DFT results

formula; space group; case; method; remark; result; measured
Zr6PtZn; Pm-3; -; DFT-LDA; -; electronic density of states near the Fermi level (within about 0.2 eV) 1.262 states/eV per atom; -
HfAlSe; P4/nmm; -; HSEsol+SOC; -; electronic density of states near the Fermi level (within about 0.2 eV) 0.239 states/eV per atom; -
Mo6IrPt; P4/mmm; -; SCAN; -; electronic density of states near the Fermi level (within about 0.2 eV) 0.835 states/eV per atom; -
RhCu2Al3; P-3m1; -; HSE06 hybrid DFT; -; electronic density of states near the Fermi level (within about 0.2 eV) 0.175 states/eV per atom; -
SrRhGa; P4/nmm; (001) in-plane biaxial strain of +1.5%, no out-of-plane cell relaxation; r²SCAN+SOC; -; "electronic density of states near the Fermi level (within about 0.2 eV) 0.225 states/eV per atom; strain energy 4.699 meV atom⁻¹; mean biaxial stress (tension positive) 2.203 GPa"; -
Nb4W; I4/m; (001) plane strained biaxially by +1.5%; HSE12; -; "electronic density of states near the Fermi level (within about 0.2 eV) 0.862 states/eV per atom; strain energy 3.819 meV atom⁻¹; mean biaxial stress (tension positive) 1.336 GPa"; -
Zn3Ag; Cmmm; cell parameters taken from Cd3Ag; DFT (PBEsol); -; "electronic density of states near the Fermi level (within about 0.2 eV) 0.335 states/eV per atom; average band velocity magnitude at EF 10.16 10⁵ m/s"; -
Cr3Co4Ge2; P-3m1; -; DFT-LDA; -; "electronic density of states near the Fermi level (within about 0.2 eV) 1.111 states/eV per atom; degree of spin polarisation around EF 13.10 %; maximum local spin moment 2.007 μ_B"; -
Sr2AuIn3; Cm; -; HSE06 hybrid DFT; -; electronic density of states near the Fermi level (within about 0.2 eV) 0.374 states/eV per atom; -
InGaSbP; P4/nmm; cell parameters taken from InGaSbAs; DFT-LDA; doubtful; electronic density of states near the Fermi level (within about 0.2 eV) 0.372 states/eV per atom; -
HfPdSi; C2/m; -; DFT (PBEsol); -; "electronic density of states near the Fermi level (within about 0.2 eV) 0.382 states/eV per atom; GH 86.74 GPa; Young's modulus (Voigt–Reuss–Hill average) 224.7 GPa; total energy with respect to the Pnma structure 92.26 meV atom⁻¹; isotropic Poisson ratio (VRH) 0.295; polycrystalline P-wave velocity 5.224 km s⁻¹"; -
TiWN2; P-6m2; -; vdW-DF3-opt1; -; "electronic density of states near the Fermi level (within about 0.2 eV) 0.434 states/eV per atom; average band velocity magnitude at EF 5.344 10⁵ m/s"; -
LuCoSi; P4/nmm; -; HSE06 hybrid DFT; -; "electronic density of states near the Fermi level (within about 0.2 eV) 0.287 states/eV per atom; GH 82.27 GPa; Young's modulus (Voigt–Reuss–Hill average) 199.0 GPa; elastic stiffness constant C11 239.9 GPa; elastic stiffness constant C12 64.36 GPa; elastic stiffness constant C13 75.17 GPa"; -
Ta2MoCo; P4/mmm; -; optB88-vdW; -; "electronic density of states near the Fermi level (within about 0.2 eV) 0.803 states/eV per atom; average band velocity magnitude at EF 3.324 10⁵ m/s"; -
ZrGa; P4/mmm; on the lattice of ZrAl; r2SCAN meta-GGA; -; "electronic density of states near the Fermi level (within about 0.2 eV) 0.585 states/eV per atom; average band velocity magnitude at EF 6.070 10⁵ m/s; orientationally averaged unscreened plasma frequency 5.826 eV; intraband plasma frequency ωp (E ∥ ab) 6.240 eV; unscreened plasma frequency along c 4.894 eV; direction-averaged ρλ 9.991 10⁻¹⁶ Ω m²"; -
In2PtAg; P4/mmm; -; LAK; -; electronic density of states near the Fermi level (within about 0.2 eV) 0.296 states/eV per atom; -
ScRhAu2; P4/mmm; +3% uniaxial strain along [110]; mBEEF; -; "electronic density of states near the Fermi level (within about 0.2 eV) 0.129 states/eV per atom; strain energy 4.781 meV atom⁻¹; longitudinal stress in uniaxial tension (+) or compression (−) 3.249 GPa"; -
Co2AlGe2; P-3m1; (0001) plane strained biaxially by +1%; r2SCAN meta-GGA; -; "electronic density of states near the Fermi level (within about 0.2 eV) 0.373 states/eV per atom; strain energy 1.939 meV atom⁻¹; mean biaxial stress (tension positive) 2.463 GPa"; -
infinite-layer SrCuO2; -; -; DFT (PBEsol); -; "electronic density of states near the Fermi level (within about 0.2 eV) 0.181 states/eV per atom; average band velocity magnitude at EF 6.646 10⁵ m/s"; -
ZrCu2Ga2; I4/mmm; -; r2SCAN meta-GGA; -; electronic density of states near the Fermi level (within about 0.2 eV) 0.387 states/eV per atom; -
La2AgAu; R3m; -; HSE06 hybrid DFT; -; "electronic density of states near the Fermi level (within about 0.2 eV) 1.111 states/eV per atom; average band velocity magnitude at EF 2.211 10⁵ m/s"; -
MgTiZn; P4/nmm; -; SOGGA11; -; electronic density of states near the Fermi level (within about 0.2 eV) 0.747 states/eV per atom; -
Mn3ZnC; Pm-3m; (110) plane strained biaxially by -1.2%; HSE06 hybrid DFT; -; "electronic density of states near the Fermi level (within about 0.2 eV) 0.113 states/eV per atom; degree of spin polarisation around EF 30.86 %; maximum local spin moment 3.650 μ_B; strain energy 3.302 meV atom⁻¹; mean biaxial stress (tension positive) -3.394 GPa"; unstrained Mn3ZnC (Pm-3m): ordered moment = 1.3 μB (powder, for Mn, 295 K, neutron diffraction)
Fe4HfSi3; P4/mmm; -; DFT-LDA; -; electronic density of states near the Fermi level (within about 0.2 eV) 0.342 states/eV per atom; -
La2AlCd; P4/mmm; -; r2SCAN meta-GGA; -; "electronic density of states near the Fermi level (within about 0.2 eV) 0.685 states/eV per atom; average band velocity magnitude at EF 3.208 10⁵ m/s"; -
Co2SiGe2; P-3m1; -; BLYP; -; electronic density of states near the Fermi level (within about 0.2 eV) 0.602 states/eV per atom; -
Hf2PdAu; Fm-3m; -; rSCAN; -; "electronic density of states near the Fermi level (within about 0.2 eV) 0.982 states/eV per atom; average band velocity magnitude at EF 4.550 10⁵ m/s"; -
BaMnGa2Ge; P4/mmm; (100) plane strained biaxially by +1.2%; N12; -; "electronic density of states near the Fermi level (within about 0.2 eV) 0.437 states/eV per atom; strain energy 4.101 meV atom⁻¹; mean biaxial stress (tension positive) 2.704 GPa"; -
Zr2Ir3In2; R-3m; -; DFT (PBEsol); -; "electronic density of states near the Fermi level (within about 0.2 eV) 0.322 states/eV per atom; GH 53.40 GPa; Young's modulus (Voigt–Reuss–Hill average) 144.6 GPa; elastic stiffness constant C11 254.6 GPa; elastic stiffness constant C12 130.4 GPa; elastic stiffness constant C13 120.8 GPa"; -
TaIrNi; Imm2; -; r²SCAN+rVV10; -; "electronic density of states near the Fermi level (within about 0.2 eV) 0.536 states/eV per atom; average band velocity magnitude at EF 3.394 10⁵ m/s"; -
ZrAlGa2; P4/mmm; cell parameters taken from ZrZnGa2; BEEF-vdW; -; "electronic density of states near the Fermi level (within about 0.2 eV) 0.456 states/eV per atom; average band velocity magnitude at EF 7.022 10⁵ m/s"; -
Ru3Cu2Ag; P3m1; on the lattice of Ru3Ir2Ag; WC; -; "electronic density of states near the Fermi level (within about 0.2 eV) 1.061 states/eV per atom; degree of spin polarisation around EF -1.59 %; maximum local spin moment 0.422 μ_B"; -